{"compound": "Mn₂InCr₃Se₈", "space_group": "R3̄m", "method": "Boltzmann equation in r2SCAN", "remark": "without scattering by spins", "ratio of the best direction's lattice thermal conductivity to the worst's at 300 K by the Boltzmann equation in r2SCAN": 1.00, "lattice thermal conductivity in its worst direction at 300 K by the Boltzmann equation in r2SCAN [W/(m K)]": 6.64, "mean lattice thermal conductivity at 300 K by the Boltzmann equation in r2SCAN [W/(m K)]": 6.66}
{"compound": "Y₃CuSnSe₇", "space_group": "P6₃", "method": "r2SCAN+rVV10", "lattice thermal conductivity along a at 300 K by the Boltzmann equation in r2SCAN [W/(m K)]": 0.86, "lattice thermal conductivity along b at 300 K by the Boltzmann equation in r2SCAN [W/(m K)]": 0.86, "lattice thermal conductivity along c at 300 K by the Boltzmann equation in r2SCAN [W/(m K)]": 0.91, "free path beyond which half of the heat is carried at 300 K by the Boltzmann equation in r2SCAN [nm]": 14.8, "mean lattice thermal conductivity with one isotope of each element at 300 K by the Boltzmann equation in r2SCAN [W/(m K)]": 0.88, "share of the heat-carrying phonons' scattering that is by four-phonon collisions at 300 K by the Boltzmann equation in r2SCAN [%]": 10.4}
{"compound": "Li₂ZnSiTe₄", "space_group": "I4̄2m", "method": "DFT-HSE06", "volume [Å³/atom]": 28.9}
{"compound": "P₄O₇S(1̄11)", "space_group": "P1̄", "method": "r2SCAN+rVV10", "surface energy [J/m2]": 0.17}
{"compound": "CsTlMnCl₄(001)", "space_group": "P4/nmm", "method": "r2SCAN+U+rVV10", "ionization potential [eV]": 5.14}
{"compound": "Ni9SiSb2", "space_group": "P4/mmm", "method": "DFT-r2SCAN", "magnetic moment [μB/atom]": 0.00}
{"compound": "scandium monoxide (ScO)", "space_group": "Pmmn", "method": "DFT-r2SCAN", "shear modulus [GPa]": 59, "Young's modulus [GPa]": 155}
{"compound": "BiPt2Te3", "space_group": "P-3m1", "method": "r2SCAN+rVV10", "shear modulus [GPa]": 31, "Young's modulus [GPa]": 80}
{"compound": "CdGa4As4S", "space_group": "Cm", "method": "r2SCAN+rVV10", "bulk modulus [GPa]": 72}
{"compound": "titanium tin carbide MAX phase", "space_group": "P6₃/mmc", "method": "DFT-r2SCAN", "density [g/cm³]": 6.32, "energy above competing phases [meV/atom]": -26, "cohesive energy [eV/atom]": 5.86, "states at Fermi level [per eV per atom]": 0.43, "experiment": "density 6.36 g/cm³ (211 MAX phase, theoretical density from lattice parameters)"}
{"compound": "tetragonal perovskite strontium hafnate", "method": "DD-RSH-CAM with spin-orbit coupling", "calculated band gap [eV]": 7.00, "experiment": "SrHfO3 (cubic perovskite, Pm-3m): band gap 6.1 eV"}
{"compound": "18R-tin diselenide", "space_group": "R3̄m", "method": "Boltzmann equation in r2SCAN+rVV10", "share of the lattice thermal conductivity that is tunnelling between modes at 300 K by the Boltzmann equation in r2SCAN [%]": 1.86, "mean width of the phonons, as a share of their frequency, at 300 K by the Boltzmann equation in r2SCAN [%]": 1.53, "mean lattice thermal conductivity in r2SCAN with dispersion forces at 300 K [W/(m K)]": 6.2, "experiment": "SnSe2 (P-3m1): thermal conductivity 0.9 W/(m K) (single crystal, along c, 300 K, laser flash)"}